First-principles data

crystal & symmetry & case & method & remark & result & expt. \\
\hline
BaSnTeO6 & P312 & - & r²SCAN & - & net spin moment 0.00 μ_B/atom & - \\
InGa7Sb8 & F-43m & interstitial Mg & a hydrogen-like model (on r2SCAN+rVV10's band mass) & a hydrogen-like estimate & donor ionization energy ΔE$_D$ from the conduction band edge 0.00 eV; distance of the deepest charge transition level from the closer band edge 0.02 eV & - \\
monoclinic HfZrS$_6$ & Pm, #6 & - & HSE & - & calculated energy gap 1.97 eV & - \\
tetragonal Ba$_3$Ti$_2$O$_7$ & I4/mmm, #139 & no spin & r²SCAN & - & calculated density 6.01 g/cc; cohesive energy 6.28 eV/atom & - \\
tetragonal ZrMoN(001) surface & P4/nmm, #129 & - & r²SCAN & on (001), O next to Zr, H to N and Zr & r2SCAN H$_2$O* dissociation barrier 0.34 eV; r2SCAN TS energy for H$_2$O dissociation relative to the gas-phase molecule and clean surface -0.312 eV & - \\
triclinic Sc$_7$WB$_{24}$O$_{48}$ & P1, #1 & - & r²SCAN & - & ΔE$_f$ -2.78 eV/atom & - \\
cubic CdZn$_3$Se$_4$ & P$\bar{4}$3m, #215 & - & HSE & - & calculated minimum direct energy gap 2.16 eV; calculated band gap with SOC 2.02 eV & CdZn3Se4 (alloy, F-43m): band gap 2.46 eV (film, 15 K, photoluminescence) \\
rhombohedral Co$_4$GaGe$_3$(2$\bar{1}$$\bar{1}$3) surface & R3, #146 & - & r²SCAN & - & surface energy per unit area 1.45 J m⁻² & - \\
monoclinic Ta$_5$Co & C2/m, #12 & no spin & r²SCAN & - & calculated density 15.97 g/cc; cohesive energy 7.42 eV/atom; total density of states (TDOS) at E$_F$ 0.658 per eV per atom & - \\
orthorhombic La$_2$Al$_3$Si(110) surface & Pmm2, #25 & - & r²SCAN & - & surface energy per unit area 1.15 J m⁻² & - \\
tetragonal TiIrZn$_2$ & I4/mmm, #139 & - & r²SCAN & - & ΔE$_f$ -0.42 eV/atom & - \\
Zr2TiC2 & C2/m & interstitial H & r²SCAN & - & binding energy of a single interstitial H atom 0.94 eV; partial atomic volume of a single added H atom 0.3 Å^3; change in total magnetization of the cell upon insertion of one H atom 0.00 μB & - \\
RbNdS2 & R-3m & - & G0W0 with the Bethe-Salpeter equation (from r2SCAN) & 4f levels left out & energy of the lowest-lying direct excitonic state at the G₀W₀+BSE level 4.08 eV; calculated exciton binding energy E$_b$ accounted for in the optical band gap 0.43 eV & - \\
tetragonal Ba$_8$Ag$_7$CuTe$_8$F$_8$ & I$\bar{4}$m2, #119 & - & r2SCAN+rVV10 & - & calculated density 6.60 g/cc; energy above the lowest-energy combination of other phases 5 meV atom⁻¹; cohesive energy 4.41 eV/atom & - \\
orthorhombic Ca$_6$MgAg$_2$(100) surface & Immm, #71 & - & r²SCAN & - & surface energy per unit area 0.59 J m⁻² & - \\
monoclinic PbSe$_3$ & P2$_1$/m, #11 & no spin & rev-vdW-DF2 & - & calculated minimum direct energy gap 0.24 eV & - \\
orthorhombic CuPS & Pnma, #62 & - & r2SCAN+rVV10 & - & shear modulus 44 GPa; elastic modulus (E) 114 GPa & - \\
orthorhombic Ba$_2$Nb$_2$O$_7$ & Cmcm, #63 & - & HSE & - & ΔE$_f$ -3.00 eV/atom & - \\
tetragonal MgGa$_2$SiN$_4$ & I$\bar{4}$2m, #121 & - & r2SCAN+rVV10, without spin-orbit coupling, averaged at 300 K, over all directions & - & mean hole effective mass m$_h$* 1.22 m0 & - \\
tetragonal Ba$_5$Y$_8$Mn$_4$O$_{21}$ & I4/m, #87 & - & r2SCAN+U & - & cell volume per atom 14.6 Å3/atom & - \\
Y3BiO7 & Cmcm & - & r²SCAN & - & electronic contribution to the dielectric constant from r2SCAN 4.40 & - \\
Bi3SiS6 & Cmc21 & - & r2SCAN+rVV10 & - & ΔE$_f$ -0.43 eV/atom & - \\
B2 FeCo & Pm-3m & - & r²SCAN & - & shear modulus 119 GPa; elastic modulus (E) 297 GPa & - \\
monoclinic NaSmCoWO$_6$ & P2$_1$, #4 & - & r2SCAN+U & - & ΔE$_f$ -2.53 eV/atom & - \\
rhombohedral Ca$_3$FeRhO$_6$ & R$\bar{3}$c, #167 & - & HSE & - & calculated minimum direct energy gap 2.81 eV; calculated band gap with SOC 2.79 eV & - \\
hexagonal Ti$_5$Si$_3$ & - & - & a learned potential, quasi-harmonic to first order, on a structure that the potential relaxed and DFT didn't & - & thermal expansion coefficient along the c axis at room temperature from a machine-learned potential 12.9 ppm/°C & linear thermal expansion coefficient 15.61 10⁻⁶/K (hexagonal, along c) \\
orthorhombic Mg$_2$CdS$_3$ & Cmc2$_1$, #36 & - & r2SCAN+rVV10 & - & E$_{ST}$ (hole) 0.10 eV; STH level depth 1.29 eV & - \\
monoclinic MnTaO$_4$ & P2/c, #13 & - & r2SCAN+U & - & ΔE$_f$ -2.71 eV/atom & - \\
Ti2CN & R-3m & - & GGA-PBEsol & - & bulk modulus 286 GPa & - \\
orthorhombic K$_2$AgTaTe$_4$ & Fddd, #70 & - & r2SCAN+rVV10 & - & bulk modulus 19 GPa & - \\
ScHf2Sb & Cmcm & (010) surface & r²SCAN & on (010), next to Sc & E$_{ads}$(dissociated H$_2$O, adjacent fragments, r2SCAN) -1.87 eV & - \\
tetragonal Hf$_3$P(121) surface & P4$_2$/n, #86 & - & r²SCAN & - & surface energy per unit area 2.14 J m⁻² & - \\